Calculated properties

TiO<sub>2</sub> (P3<sub>1</sub>21) by r²SCAN => Γ-point frequency of the computational cell's topmost phonon branch 990.0 cm-1
ScLuO<sub>2</sub>Br<sub>2</sub> (P4mm), 2D slab, 1L by PBE+D3(BJ) => calculated VBM–CBM gap 3.47 eV
GeIn<sub>3</sub>SbSe<sub>7</sub> (P3m1), neutral Ge-on-In antisite (GeIn) (site 2 of 3), cell size N<sub>atoms</sub> = 36 by GGA-PBEsol (remark: doubtful) => total spin moment per cell 0.225 μB, max. atomic spin moment m<sub>s</sub> 0.023 μB
MnNaP (P4/nmm) by GGA-PBE => mean atomic volume 16.6 Å^3/atom
PtWS<sub>3</sub>Te (P3m1), neutral interstitial Pt (Pt<sub>i</sub>), cell size N<sub>atoms</sub> = 24 by rev-vdW-DF2 => maximum host-atom displacement Δr<sub>max</sub> 0.970 angstrom
Nb<sub>2</sub>TaC<sub>3</sub> (Immm), (001)-oriented surface, t<sub>film</sub> = 19.0 Å by GGA-PBE => mean nearest-neighbor separation 2.200 angstrom, z<sub>max</sub> − z<sub>min</sub> of the slab's atomic positions 17.41 angstrom, shortest nearest-neighbor distance 2.094 angstrom
gamma-Ge<sub>3</sub>N<sub>4</sub> (Fd-3m), substitutional C on the N site (CN), 12.5% C-doped by GGA-PBE => calculated maximum gap around the Fermi energy 1.078 eV, calculated HOMO-LUMO gap 0.000 eV
NbAs (I4<sub>1</sub>md), (100)-oriented surface, t<sub>film</sub> = 3.4 Å by AM05 => E<sub>vac</sub> − E<sub>F</sub> 4.79 eV
ZnMg<sub>2</sub>O<sub>3</sub> (Immm), (001)-oriented surface, t<sub>film</sub> = 4.5 Å by HSE06 => CBM depth below vacuum 2.99 eV
Au, (001)-oriented surface, t<sub>film</sub> = 4.2 Å by GGA-PBE => E<sub>vac</sub> − E<sub>F</sub> 5.40 eV; vs measured: work function 5.47 eV (fcc, single crystal, (001) face)
rosiaite (PbSb<sub>2</sub>O<sub>6</sub>) by MS2 (remark: doubtful: it includes the strain energy of another functional's geometry) => ΔE<sub>f</sub> -1.47 eV atom⁻¹
GeBi<sub>2</sub>S<sub>2</sub>Te<sub>2</sub>, 2D slab by revTPSS (remark: doubtful) => E<sub>vac</sub> − E<sub>VBM</sub> 5.20 eV
skippenite (Bi<sub>2</sub>Se<sub>2</sub>Te), 2D slab, 1L by PBE+D3(BJ) => CBM depth below vacuum 4.72 eV
ordered In<sub>0.75</sub>Ga<sub>0.25</sub>Te<sub>0.5</sub>Se<sub>0.5</sub> (P3m1) by PBE+D3(BJ) => lattice parameter along the a axis 4.117 angstrom, c-axis lattice parameter 16.93 angstrom
ZnYNaN<sub>2</sub> (I4mm), (100)-oriented surface, t<sub>film</sub> = 7.1 Å by GGA-PBE => mean nearest-neighbor separation 2.012 angstrom, z<sub>max</sub> − z<sub>min</sub> of the slab's atomic positions 5.431 angstrom, shortest nearest-neighbor distance 1.804 angstrom
CuScSi (P-62m), (10-10)-oriented surface, t<sub>film</sub> = 21.9 Å by r²SCAN => N(E) within ~0.2 eV of E<sub>F</sub> 0.224 states/eV per atom
VRuO<sub>4</sub> (P2<sub>1</sub>/c) by PET-OMat-S (machine-learned potential) => mean atomic volume 9.7 Å^3/atom
Fe<sub>6</sub>SSe<sub>5</sub> (Pm), 2D slab, 1L by rev-vdW-DF2 (remark: doubtful) => cleavage energy 0.38 J m-2
KCl by PET-OMat-S+D3(BJ) (machine-learned potential) => mean atomic volume 30.7 Å^3/atom; vs measured: volume 31.15 Å³/atom (diffraction)
diamond (C) by r²SCAN => K<sub>0</sub> 451 GPa; vs measured: bulk modulus 443 GPa (diamond)
AlGaNP (R3m), neutral Ga-on-P antisite (GaP), pure-element reservoirs, 28-atom supercell by GGA-PBE => E<sub>f</sub> 2.81 eV
SnZnBr<sub>6</sub> (R3), 2D slab, 1L by HSE06@PBE => CBM depth below vacuum 4.85 eV
Nb<sub>3</sub>S<sub>4</sub> (P6<sub>3</sub>/m), (0001)-oriented surface, t<sub>film</sub> = 8.4 Å by LDA (remark: doubtful: it includes the strain energy of another functional's geometry) => E<sub>surf</sub> 1.36 J m-2
NiPdSi<sub>2</sub>, (010)-oriented film, roughly 11 angstroms thick, using the ordered phase's crystallographic axes, outermost silicon atoms replaced by germanium by GGA-PBE => N(E) within ~0.2 eV of E<sub>F</sub> 0.470 states/eV per atom